First-principles data

1. bcc niobium, (001)-oriented surface, 6.6 Å thick film: rev-vdW-DF2 (remark: doubtful: it includes the strain energy of another functional's geometry) surface energy σ 2.85 J/m2; vs experiment: Nb (Im-3m): mean surface energy 2.1 J/m² (high temperature, near melting point)
2. TiO2 (space group Pnma), (010) surface, 3.7 Å film: Buckingham (force field) surface energy σ 0.83 J/m2; vs experiment: TiO2 (rutile, P42/mnm): mean surface energy 2.2 J/m² (surface enthalpy)
3. rocksalt zirconium carbide, (001)-oriented surface, 7.0 Å thick film: DFT-LDA density of states within about 0.2 eV of the Fermi energy 0.194 states/eV per atom
4. trigonal Zn2Cd3MgO6 (space group P3m1, #156), V_O^{0} (site 5 of 6), calculated in a cell of 36 atoms: r2SCAN meta-GGA average outward displacement of the defect's nearest neighbors -0.296 Å, largest atomic shift in the host crystal 0.311 Å
5. Ti2CO6 (space group C222): r2SCAN meta-GGA (remark: doubtful) conduction-band effective mass 1.60 m_0
6. rhombohedral PtRbCsCl3Br3 (space group R3m, #160): DFT (PBE) compression modulus 9 GPa
7. monoclinic ordered Al0.5In0.5N (space group Cm, #8): DFT (PBEsol) mean atomic volume 12.7 Å³ per atom
8. hexagonal ordered In0.5Al0.5Te (space group P-6m2, #187): PET-OMat-S+D3(BJ) (machine-learned potential) mean atomic volume 32.6 Å³ per atom
9. hcp lead (space group P63/mmc, #194), (0001)-oriented surface, 11.7 Å thick film: r2SCAN meta-GGA workfunction 3.83 eV; vs experiment: Pb (Fm-3m): work function 4.18 eV
10. monoclinic ordered Mg0.125Zn0.875O (space group Pm, #6), Cu_Zn (site 7 of 7), dopant: Cu, 7.14%: PBE+U total spin magnetic moment of the cell 1 μB, largest atomic spin magnetic moment 0.789 μB
11. tetragonal Cd4MgSe2Te3 (space group I-4m2, #119), (100)-oriented surface, 6.7 Å thick film: vdW-DF valence band maximum below the vacuum level 5.18 eV
12. cubic nickel germanate (space group Fd-3m, #227), H_i^{0}, calculated in a cell of 28 atoms: r2SCAN+rVV10 total spin magnetic moment of the cell 15.04 μB, largest atomic spin magnetic moment 1.620 μB
13. orthorhombic manganese sulfide (space group Cmc21, #36), Se_S, substituted fraction x = 1/16: LDA+U total spin magnetic moment of the cell 0.000 μB, largest atomic spin magnetic moment 4.400 μB
14. hexagonal Sn2Cr (space group P6222, #180), (0001)-oriented surface, 9.9 Å thick film: DFT (PBEsol) surface energy σ 0.60 J/m2
15. tetragonal tin disulfide (space group I-42d, #122): HSE06@PBE calculated bandgap energy 2.78 eV; vs experiment: SnS2 (P-3m1): band gap 2.31 eV
16. orthorhombic ZnHg2Te3 (space group Imm2, #44), (010)-oriented surface, 13.8 Å thick film: r2SCAN meta-GGA surface energy σ 0.16 J/m2
17. ZrHfO4 (space group I41/a): DFT (PBEsol) mean atomic volume 10.9 Å³ per atom
18. LaIrSi3 (space group I4mm), Pt substituting for Ir, 1 in 5: r2SCAN meta-GGA density of states within about 0.4 eV of the Fermi energy 0.302 states/eV per atom
19. trigonal ordered MoS1.5Te0.5 (space group P3m1, #156), Mo_i^{0}, 24-atom simulation cell, with respect to the elemental phases: rev-vdW-DF2 (remark: doubtful: the cells may differ in a second way, such as a distortion that only some of them made, so their differences needn't come from the stated change) ΔE_f 2.93 eV
20. Zr3SiO8 (space group P-43m), Ga substituting for Si, 1 in 4: PBE+U total spin magnetic moment of the cell 0.993 μB, largest atomic spin magnetic moment 0.043 μB
21. tetragonal ordered Mg0.5Cd0.5Te (space group I-42d, #122): DFT (PBEsol) lattice constant a 6.460 Å, length of lattice vector c 12.96 Å, mass density 4.815 g cm⁻³, mean nearest-neighbour distance 2.793 Å, mean separation ⟨d⟩ between tellurium and its 4 closest neighbors 2.800 Å
22. GeSi5C6 (space group P3m1), N substituting for C (site 6 of 6), 1 in 24: SevenNet-l3i5 (machine-learned potential) substitution energy E_sub -0.72 eV
23. tetragonal tungsten digermanide (space group I4/mmm, #139), Al_Ge, substituted fraction x = 1/18: DFT (PBEsol) density of states within about 0.4 eV of the Fermi energy 0.275 states/eV per atom
24. trigonal MoWSe3Te (space group P3m1, #156), Ta_W, substituted fraction x = 1/4: rev-vdW-DF2 (remark: doubtful: the moment doesn't fit the electron count, so bands are partly filled on this k-mesh) total spin magnetic moment of the cell 0.587 μB, largest atomic spin magnetic moment 0.087 μB
25. rutile HfO2 (space group P42/mnm): DFT (PBE) lattice constant a 4.860 Å, length of lattice vector c 3.224 Å
26. Cu2Ni, slab model of the (010) surface, approx. thickness 11 Å, Al instead of the outermost Cu: DFT (PBEsol) calculated bandgap energy 0.00 eV
27. rhombohedral ScSbSe2Te (space group R3m, #160), two-dimensional structure, thickness of 3 layers: MACE-MPA-0+D3(BJ) (machine-learned potential) energy of cleavage 0.52 J/m2
28. rhombohedral ordered K0.5Na0.5I (space group R-3m, #166): PET-OMat-S (machine-learned potential) compression modulus 13 GPa
29. monoclinic ordered Ga0.4Al0.6 (space group C2/m, #12), Zn_Ga, substituted fraction x = 1/16: r2SCAN meta-GGA (remark: doubtful) density of states within about 0.4 eV of the Fermi energy 0.344 states/eV per atom
30. cubic platinum disulfide (space group Pa-3, #205), (001)-oriented surface, 8.7 Å thick film: DFT (PBEsol) (remark: doubtful: the cells may differ in a second way, such as a distortion that only some of them made, so their differences needn't come from the stated change) electron affinity χ 4.96 eV
31. B20 nickel monosilicide, Ge_Si, dopant: Ge, 25%: LAK density of states within about 0.4 eV of the Fermi energy 0.362 states/eV per atom
32. rocksalt aluminum nitride, (110)-oriented surface, 7.2 Å thick film: HSEsol calculated E_g (direct) 1.911 eV; vs experiment: AlN (F-43m): smallest direct gap 5.93 eV (film, spectroscopic ellipsometry)